Calculated properties

1. VZrS4, sheet: revPBE work function φ 5.7 eV
2. LaScSi2O7 in C2, -2% biaxial strain in the (001) plane: DFT (PBE) longest Sc bond length in the first coordination shell 2.218 Å, strain perpendicular to the (001) plane 2.197 %
3. tetragonal BaTiO3 in P4mm, +1.6% (100) biaxial strain: DFT (PBEsol) (remark: without LO-TO splitting) highest-frequency Γ mode without LO–TO splitting 541 cm^-1 [lab value: unstrained BaTiO3 (tetragonal perovskite, P4mm): highest zone-centre phonon = 520 cm⁻¹ (powder, 300 K, Raman spectroscopy)]
4. Al3In in Pm-3m, +1.5% biaxial strain in the (111) plane, other dimensions held: DFT-LDA density of states within about 0.2 eV of the Fermi energy 0.456 states/eV per atom, average electron speed at the Fermi level 12.06 10⁵ m/s, average in-plane stress (tensile positive) 2.024 GPa
5. naquite (FeSi), +1% (111) biaxial strain: MACE-MPA-0 (machine-learned potential) atomic volume 11 Å3/atom
6. Ba1 Cl2 F2 Mg1 in Cm: DFT (PBE) (remark: doubtful) hole conductivity effective mass (directional harmonic mean) 1.742 m0
7. Ge1 Sn1 in R3m, +1.5% (0001) biaxial strain: DFT (PBEsol) calculated Eg 0.0 eV
8. As4 La1 Ru4 Y1 in C2/m: MACE-MPA-0 (machine-learned potential) heat of formation -0.7 eV atom⁻¹
9. Nb2WMo3 in Cmm2, -3% biaxial strain in the (001) plane: DFT (PBE) longest W bond length in the first coordination shell 3.246 Å, strain perpendicular to the (001) plane 2.989 %
10. Br1 N2 O1 in R-3m: DFT-LDA atomic volume 14 Å3/atom
11. Ni2 Pt1 in C2/m: DFT (PBE) density of states within about 0.2 eV of the Fermi energy 1.582 states/eV per atom, spin polarisation near the Fermi level -71.89 %, maximum spin magnetic moment on a single atom 0.731 μ_B
12. Al1 As1 Ga1 In2 P3 in Pmm2, under an applied pressure of 1 GPa: HSE06@PBE calculated lowest direct band-gap energy E_dir 1.639 eV
13. Ca1 F2 in Fm-3m, (111)-plane biaxial strain: +1%, cell clamped out of plane: DFT (r2SCAN) CBM effective mass 0.56 m0
14. Bi1 La1 Pt1 in F-43m, constrained to the LuPtBi lattice: PET-OMat-S (machine-learned potential) (remark: without LO-TO splitting) highest-frequency Γ mode without LO–TO splitting 163 cm^-1
15. O2 Pb1 S1 Ti1 in P4/mmm: DFT (PBEsol) atomic volume 15 Å3/atom
16. Bi1 Na1 O2 in R-3m: DFT (PBE) calculated Eg 1.0 eV
17. Ag1 Al1 Cu1 Pd1 in F-43m: DFT (r2SCAN) (remark: without LO-TO splitting) highest-frequency Γ mode without LO–TO splitting 253 cm^-1
18. C4 Ge3 Si1 in P-43m, ε_[001] = +2%, uniaxial: DFT (PBEsol) CBM effective mass 0.39 m0
19. hcp Re, +3% (11-20) biaxial strain: DFT (PBE) (remark: doubtful) average electron speed at the Fermi level 4.877 10⁵ m/s
20. CsCl-type CsAu, ε_[110] = -1%, uniaxial: DFT (PBE) atomic volume 42 Å3/atom [lab value: unstrained CsAu (Pm-3m): volume = 38.71 Å³/atom (diffraction)]
21. BN, sheet: hybrid DFT (HSE06) VBM depth below vacuum 6.6 eV
22. Sn5SbAs6 in Cm: PET-OMAD-S (machine-learned potential) atomic volume 25 Å3/atom
23. Ge5 Hf1 N8 in Pm: PET-MAD-S 1.6 (machine-learned potential) heat of formation -0.4 eV atom⁻¹
24. MoSiC2 in P3m1, +3% biaxial strain in the (10-10) plane, other dimensions held: PET-MAD-S 1.6 (machine-learned potential) softest optical mode frequency at q = 0 (negative if unstable) 165.4 cm^-1
25. S5 Ta1 V1 in Pm, under an applied pressure of 3 GPa: DFT (r2SCAN) density of states within about 0.2 eV of the Fermi energy 0.327 states/eV per atom
26. P1 Y1 in Fm-3m: DFT (PBEsol) bulk modulus K 92 GPa
27. F2 Na1, sheet: HSEsol calculated Eg 0.0 eV
28. Hf2 Mo1 O8 Ti1 in Pm: DFT (PBEsol) (remark: not the ground state) maximum spin magnetic moment on a single atom 1.000 μ_B
29. Mo1 Ru3 Si3 Ta2 in Amm2: BLYP atomic volume 15 Å3/atom
30. C5 Mo1 W4 in Cm, under an applied pressure of 10 GPa: DFT (r2SCAN) atomic volume 10 Å3/atom
31. zincblende SiC: PBE+D3(BJ) relative energy E_rel vs. the P63mc (form 1) polymorph -0.94 meV/atom
32. Ge3 Sn5 in Cm, Cm ordering, 75% unlike pairs: WC+SOC density of states within about 0.2 eV of the Fermi energy 0.074 states/eV per atom